DFT results

Compound; Symmetry; System; Theory; Remark; Result; measured
betaII-Li3VO4; -; -; r2SCAN; -; volume per atom 10.5 Å^3/atom; volume 10.65 Å³/atom (diffraction)
MgHgSi2P4; I-4, #82; Na_i; the study of a defect in HSE06 (with r²SCAN's lattice and size correction); -; "EC − ED (HSE06) 0.04 eV; HSE06 defect acceptor level above the VBM 2.15 eV; deepest defect transition level measured from the nearer of the VBM and CBM (HSE06) 0.04 eV"; -
La3Os2O10; C2/m, #12; -; r2SCAN; -; "mass per unit volume 8.04 g cm⁻³; energy above the lowest-energy combination of other phases -32 meV/atom; cohesive energy Ec 6.30 eV atom⁻¹"; -
YAsTe3; P2_1/m, #11; -; r²SCAN+rVV10; -; ΔHf -0.79 eV atom⁻¹; -
Ga7Ti8RuF48; P-1, #2; -; r²SCAN+U; the magnetic order is undecided; "maximum local magnetic moment 0.72 μB; saturation magnetic polarisation Js 0.10 T"; -
Co7NiSi16; Fm-3m; dilute P solute; r2SCAN; -; "dilute heat of solution of P -0.22 eV; P solution enthalpy at saturation 0.23 eV; misfit volume of P -1.1 Å3; heat of solution at saturation minus that from the element 0.45 eV"; -
Li2SrI4; Pnma, #62; -; r²SCAN+rVV10; -; B0 20 GPa; -
Al15Sn8TcO32; P1; -; r2SCAN; -; "maximum local magnetic moment 2.09 μB; saturation magnetic polarisation Js 0.06 T"; -
RuNb15N16; Fmm2; -; r2SCAN; -; "mass per unit volume 8.37 g cm⁻³; energy above the lowest-energy combination of other phases 99 meV/atom; cohesive energy Ec 6.79 eV atom⁻¹; DOS at the Fermi level 0.17 per eV per atom"; -
ZrNbSb; Pnma, #62; (210) surface; r2SCAN; -; γ_surf 1.36 J/m2; -
CuGa2Te4; I-4, #82; (100) surface; r2SCAN; -; γ_surf 0.28 J/m2; -
Pd6Si; C2/c, #15; ISPIN = 1; r2SCAN; -; volume per atom 14.9 Å^3/atom; -
YPdIn5; P4/mmm, #123; -; r2SCAN; -; net magnetic moment μ 0.00 μB/atom; -
Sc6Os7Al16; Fm-3m, #225; -; r2SCAN; -; B0 151 GPa; -
Zr4N5; I4/m; -; r2SCAN; -; B0 211 GPa; -
RhIr2; Immm, #71; (110) surface; r2SCAN; -; E_vac − EF 5.40 eV; -
Mo2O5; P4/n; -; r²SCAN+U; -; net magnetic moment μ 0.00 μB/atom; -
DyTiSbO6; P312; -; r2SCAN; -; "mass per unit volume 6.33 g cm⁻³; energy above the lowest-energy combination of other phases 24 meV/atom"; -
ordered GeSe0.5S0.5; Pmc2_1, #26; Sb_Se; the study of a defect (r²SCAN+rVV10, against HSE06's band edges); -; E_form (mid-gap Fermi level, growth conditions favoring the defect) 0.83 eV; -
Ca3SbN; Pm-3m; -; r2SCAN; -; B0 63 GPa; -
MgPdAl; P6_3/mmc, #194; (10-13) surface; r2SCAN; -; γ_surf 1.10 J/m2; -
CeRuAl; Pnma; -; r2SCAN; -; ΔHf -0.61 eV atom⁻¹; -
P4O7; P2_1/c, #14; (100) surface; r²SCAN+rVV10; -; γ_surf 0.16 J/m2; -
CdAu2GeTe2Se2; C2, #5; -; HSE06 with spin-orbit coupling where it matters, averaged at 300 K, over all directions; -; average hole effective mass (HSE06) 0.80 mₑ; -